{"formula": "FeCoO₄", "sg": "No. 10", "xc": "optB88-vdW", "volume per atom [Å^3/atom]": 9.9}
{"formula": "HfGeSi2O8", "sg": "C2", "xc": "SevenNet-0 (machine-learned potential)", "volume per atom [Å^3/atom]": 19.2}
{"formula": "HfTaC₂", "sg": "No. 166", "xc": "DFT (r2SCAN)", "volume per atom [Å^3/atom]": 11.7}
{"formula": "La₂AlLuO₆", "sg": "No. 6", "xc": "DFT-PBE", "volume per atom [Å^3/atom]": 15.2}
{"formula": "PdNiGe₂", "sg": "No. 11", "xc": "MACE-MPA-0 (machine-learned potential)", "volume per atom [Å^3/atom]": 15.1}
{"formula": "Ge₅STe₄", "sg": "No. 8", "xc": "MACE-MPA-0 (machine-learned potential)", "volume per atom [Å^3/atom]": 27.1}
{"formula": "cubic perovskite KZnF3", "sg": "Pm-3m", "xc": "vdW-DF-C09", "volume per atom [Å^3/atom]": 13.4, "experiment": "volume = 13.29 Å³/atom (diffraction)"}
{"formula": "In₂AlN₃", "sg": "No. 44", "xc": "PET-OMat-S (machine-learned potential)", "volume per atom [Å^3/atom]": 14.0}
{"formula": "Ga₄AlP₂As₃", "sg": "No. 8", "xc": "GFN1-xTB (tight binding)", "volume per atom [Å^3/atom]": 22.9}
{"formula": "Ca₂ScVO₆", "sg": "No. 87", "xc": "DFT-PBE", "volume per atom [Å^3/atom]": 11.7}
{"formula": "ZrTi₂SnS₈", "sg": "No. 6", "xc": "PBE+D3(BJ)", "volume per atom [Å^3/atom]": 20.3}
{"formula": "AgZn₂InSe₄", "sg": "No. 42", "xc": "PBE+D3", "volume per atom [Å^3/atom]": 25.2}